With r2SCAN+rVV10, we obtain for the (100) surface of Tl3AsSe3 in P213 an ionization energy of 4.52 eV.
Calculations on orthorhombic Bi2AgLiO4 in Iba2 with optB86b-vdW yield a density of 8.31 g/cm³ and an energy above competing phases of 66 meV/atom.
With r²SCAN, we obtain for hexagonal Pd6ZrY(10-10) surface in P6_3/mmc a surface energy of 1.76 J/m2.
With r2SCAN+U, we obtain for InV3O8 in P1 a volume of 12.4 Å³/atom.
Calculations on tetragonal Ga2MgGeN4 in I-42m (temperature: 300, bands: hse06, carriers: holes, doping: 19) with AMSET (r2SCAN's bands fitted to HSE06's, with spin-orbit coupling) yield a Seebeck coefficient with 10¹⁹ holes per cm³ at 300 K by AMSET of 391 μV/K, a peak power factor with holes at 300 K by AMSET of 36.4 μW/(cm K²), a peak power factor with holes at 300 K by AMSET along the best axis of 37.1 μW/(cm K²), a ratio of the best axis's peak power factor with holes at 300 K by AMSET to the worst axis's at that doping of 1.0 and a peak figure of merit with holes at 300 K for an assumed lattice of 0.58.
Calculations on hexagonal Tc2CrC2(20-21) surface in P6_3/mmc (spin polarization neglected) with r²SCAN yield a work function of 4.82 eV.
Calculations on tetragonal MgSi3P2 in I-4m2 with r²SCAN yield a net magnetic moment of 0.00 μB/atom.
With r2SCAN+rVV10, we obtain for monoclinic Al4As2S3 in Cc a formation energy of -0.94 eV/atom.
Calculations on monoclinic ordered Mg0.25Cd0.5Zn0.25Sb in Pc (temperature: 600, bands: hse06, carriers: electrons, doping: 19) with strained cells' levels (r2SCAN, without spin-orbit coupling) yield an electrons' deformation potential of 1.2 eV.
With r2SCAN+U, we obtain for monoclinic LiMgCrP2O8 in Cm a largest atomic moment of 2.41 μB, a magnetisation of 0.00 T and a lead of parallel spins over the best other order of -2 meV per magnetic atom.
With a learned potential, harmonic, on a structure that the potential relaxed and DFT didn't, we obtain for rhombohedral Sn5Ba9Br16 in R-3m a lowest optical phonon at Γ (negative if imaginary) by a learned potential of 13 cm⁻¹, a highest phonon at Γ without the LO shift by a learned potential of 153 cm⁻¹, a lowest phonon among the waves that double the cell (negative if imaginary) by a learned potential of 6 cm⁻¹, a most imaginary phonon (negative, or 0 if there is none) by a learned potential of 0 cm⁻¹, a top of the phonon spectrum by a learned potential of 153 cm⁻¹ and a mean phonon frequency by a learned potential of 87 cm⁻¹.
Calculations on tetragonal HfSc3N4 in I4/mmm with r²SCAN yield a spin polarisation of the current, negative for the minority spin of 0.00 %, a lowest plasma frequency of any direction of 4.77 eV, a highest plasma frequency of any direction of 5.26 eV, a resistivity times mean free path of 16.7 10⁻¹⁶ Ω m², a resistivity times mean free path, along the best axis of 15.9 10⁻¹⁶ Ω m² and a resistivity times mean free path, along the worst axis of 18.6 10⁻¹⁶ Ω m².
With r²SCAN, we obtain for Ca8FeGe in P4/nmm a volume of 36.5 Å³/atom.
Calculations on orthorhombic CuAlS2 (copper aluminum disulfide) in Pmc2_1 with HSE06 yield a formation energy of -0.97 eV/atom.
With r²SCAN, we obtain for tetragonal Cu2Nb3Ti2(112) surface in I4/mmm a surface energy of 2.20 J/m2.
Calculations on NdTiTaO6 in Pc with r2SCANh yield a static dielectric constant of 18.2. Measurements on NdTiTaO6 (Pnma) find a static permittivity of 43.1 (ceramic, at microwave frequency).
Calculations on 1T'-tantalum ditelluride in C2/m with r2SCAN+rVV10 yield a shear modulus of 26 GPa and a Young's modulus of 65 GPa.
Calculations on IrTe3 in P21/c with r2SCAN+rVV10 yield a volume of 25.3 Å³/atom.
With Meep, on r2SCAN, we obtain for D022 Pt3Ta in I4/mmm a wire-grid extinction ratio at 365 nm of 47.3 dB and a wire-grid transmittance at 365 nm of 60 %.
Calculations on pyrochlore-type tungsten(VI) oxide with r2SCAN+U yield a volume of 16.8 Å³/atom. When WO3 (P21/c) is measured, the volume is 13.24 Å³/atom (diffraction).
With vdW-DF-cx, we obtain for 3R-Ta2CS2 in R-3m a density of 9.28 g/cm³, an energy above competing phases of 17 meV/atom and a states at Fermi level of 0.27 per eV per atom.
With r²SCAN, we obtain for rhombohedral La2CaSi2S2(10-17) surface in R-3m a work function of 2.80 eV.
Calculations on orthorhombic InY3Te2 in Immm with r2SCAN+rVV10 yield a plasma frequency along a of 2.76 eV, a plasma frequency along b of 2.72 eV, a plasma frequency along c of 2.08 eV and a highest plasma frequency of any direction of 2.76 eV.
With r2SCAN+rVV10, we obtain for rhombohedral PbPoSe3 in R3m a shear modulus of 17 GPa and a Young's modulus of 43 GPa.
With r²SCAN, we obtain for Sr3Al2Si3O12 in Ia-3d (remark: the crystal is unstable) an energy given off in reacting with ice of 1.78 eV per molecule.
Calculations on rhombohedral GaBi2AsTe6 in R3 with r2SCAN+rVV10 yield a bulk modulus of 24 GPa.
Calculations on tetragonal Ba2RbSiO4F in I4/mcm with r²SCAN yield an energy above competing phases of 37 meV/atom.
With r²SCAN, we obtain for orthorhombic NiZr3O in Cmcm a formation energy of -1.40 eV/atom.
Calculations on triclinic Cu4LiB10C10N10I5 in P1 with HSE06 yield a theoretical band gap of 0.85 eV.
Calculations on monoclinic Te4S in C2 (temperature: 300, bands: hse06, carriers: electrons, doping: 19) with AMSET without the carriers' screening of phonons (r2SCAN's bands fitted to HSE06's, with spin-orbit coupling) yield a Seebeck coefficient with 10¹⁹ electrons per cm³ at 300 K by AMSET of -251 μV/K, a peak power factor with electrons at 300 K by AMSET of 12.1 μW/(cm K²), a peak power factor with electrons at 300 K by AMSET along the best axis of 13.5 μW/(cm K²), a ratio of the best axis's peak power factor with electrons at 300 K by AMSET to the worst axis's at that doping of 1.4 and a peak figure of merit with electrons at 300 K for an assumed lattice of 0.30.
Calculations on monoclinic ordered Hg0.75Zn0.25Au2O4 in C2 with r2SCAN+rVV10 with the gap of HSE06, with independent particles yield a film's extinction coefficient k at 633 nm of 0.00 and a film's refractive index n at 633 nm of 2.79.
Calculations on CuAlSi2As4 in I-4 with r2SCAN with spin-orbit coupling yield an overall share of the valence edge's spins on one axis in r2SCAN of 50 %, a spin splitting at the conduction edge in r2SCAN of 0.000 meV, a linear coefficient of the conduction edge's spin splitting in r2SCAN of 0.03 eV Å, a share of Rashba's pattern in the conduction edge's spins in r2SCAN of 0.00 % and a valley splitting of the valence edge in r2SCAN of 0.000 meV.